Simulation summary

## rhombohedral lanthanum manganite
r²SCAN results
largest on-site spin moment: 3.556 Bohr magnetons
experimental value: LaMnO3 (Pnma): ordered moment 3.7 μB (for Mn)

## BiAgSF₂ [Cmcm, No. 63], (1 1 0) slab, t_film = 11.0 Å
WC results
ionization energy: 5.98 eV

## Cr₄W [I4/m, No. 87], (1 1 0) slab, t_film = 9.2 Å
DFT-LDA results
remark: doubtful: it includes the strain energy of another functional's geometry
surface energy: 3.71 J m-2

## M′-type samarium tantalate
PBEsol+U results
largest on-site spin moment: 4.865 Bohr magnetons

## LaYAl2 [P4/mmm], (110) surface, 5.2 Å film
DFT-LDA results
work function: 3.15 eV

## YHfCoAs2 [P63mc]
HSE results
remark: doubtful: it includes the strain energy of another functional's geometry
formation energy from the elements: -1.15 eV/atom

## Co₄WTa [P3̄m1, No. 164], (101̄0) slab, t_film = 12.1 Å
AM05 results
theoretical band gap: 0.00 eV

## GaIn₂P₂Sb [Imm2, No. 44]
PET-OMat-S (machine-learned potential) results
frequency of the lowest Γ-point optical mode (negative values denote imaginary frequencies): 60.56 cm-1

## ZnPd₂Mg [P4/mmm, No. 123]
r²SCAN results
average DOS within approximately ±0.4 eV of the Fermi level: 0.227 states/eV per atom
G_VRH: 53.51 GPa
E_VRH: 141.1 GPa
c11: 186.9 GPa
c12: 101.8 GPa
c13: 111.2 GPa

## CoPTe [P2₁/c, No. 14]
HSE results
theoretical band gap: 0.56 eV

## Sn₂V₂S₃Se₅ [Cm, No. 8], 2D form, layer count 2
HSE12s results
largest on-site spin moment: 1.645 Bohr magnetons

## RuTaBa₂O₆ [Fm3̄m, No. 225], Nb on the Ta site (Nb(Ta)), site fraction 1/4
r²SCAN results
average DOS within approximately ±0.4 eV of the Fermi level: 0.292 states/eV per atom
degree of spin polarisation around EF: -84.12 %
total magnetic moment per cell: 4 Bohr magnetons
largest on-site spin moment: 0.705 Bohr magnetons

## PbMgCs₂AsP [Pmm2, No. 25]
HSE results
theoretical band gap: 0.00 eV

## SnBe₂SiSbAs₃ [P1, No. 1]
HSE results
theoretical band gap: 0.92 eV

## TaWS3Te [Cm], sheet, 2 layers
DFT-LDA results
average DOS within approximately ±0.2 eV of the Fermi level: 0.545 states/eV per atom

## V₇Ti₅ [P3̄m1, No. 164]
HSE results
theoretical band gap: 0.00 eV

## La2Pd4InSi3 [P-4m2], Au substituting for Pd (site 3 of 3), 1 in 16
r2SCAN+SOC results
average DOS within approximately ±0.4 eV of the Fermi level: 0.522 states/eV per atom

## AlGaHf [P4/nmm, No. 129]
PET-MAD-S 1.6 (machine-learned potential) results
average volume per atom: 17.4 Å³ per atom

## MoTa₇ [R3̄m, No. 166], (112̄0) slab, t_film = 9.2 Å
HSE results
theoretical band gap: 0.00 eV

## V₆HfGe₆ [P6/mmm, No. 191]
GGA-PBEsol results
bulk modulus K: 171 GPa

## CrW₂Se₄Te₂ [P3m1, No. 156], neutral Se-site vacancy (V(Se)) (site 3 of 4), simulation box of 36 atoms
optB88-vdW results
total magnetic moment per cell: 0.000 Bohr magnetons
largest on-site spin moment: 0.000 Bohr magnetons

## Ge₂Bi₃SbTe₈ [Cm, No. 8]
rev-vdW-DF2 results
theoretical band gap: 0.30 eV

## beta-gallium(II) selenide
HSE12 results
theoretical largest energy gap near the Fermi level: 2.187 eV
theoretical HOMO-LUMO gap: 2.187 eV
experimental value: band gap 2.0 eV

## Ni₂Nb₃ [I4/mmm, No. 139], (1 1 0) slab, t_film = 6.8 Å
GGA-PBEsol results
work function: 4.51 eV

## Hg₂Rb₄O [C2/m, No. 12], (0 1 0) slab, t_film = 6.3 Å
DFT-LDA results
remark: doubtful: it includes the strain energy of another functional's geometry
surface energy: 0.29 J m-2

## ScFeIrRh [F-43m], neutral Ir-on-Sc antisite, 32-atom cell
GGA-PBEsol results
average DOS within approximately ±0.4 eV of the Fermi level: 0.847 states/eV per atom
degree of spin polarisation around EF: -45.41 %
total magnetic moment per cell: 34.61 Bohr magnetons
largest on-site spin moment: 3.190 Bohr magnetons

## Zr2BN [Cmcm], (001) surface, 4.8 Å film
r2SCAN+SOC results
work function: 3.31 eV

## TiMnAl2 [P4/mmm], Cu substituting for Mn, 1 in 8
BEEF-vdW results
remark: doubtful: it includes the strain energy of another functional's geometry
energy of substitution: 0.29 eV

## NiFe₂ [Pnma, No. 62]
EAM (force field) results
remark: doubtful: it relaxed to a cell whose proportions differ from the given one's by over 8%
average volume per atom: 11.0 Å³ per atom

## In₄HfMg₃ [C2/m, No. 12], Sn on the In site (Sn(In)), site fraction 1/16
vdW-DF-cx results
average DOS within approximately ±0.4 eV of the Fermi level: 0.468 states/eV per atom

## In₃La₅ [I4/mcm, No. 140], (1 0 0) slab, t_film = 12.7 Å
vdW-DF-C09 results
remark: doubtful: it includes the strain energy of another functional's geometry
surface energy: 1.19 J m-2

## MoNbSi [P6̄2m, No. 189]
DFT-LDA results
average DOS within approximately ±0.2 eV of the Fermi level: 0.412 states/eV per atom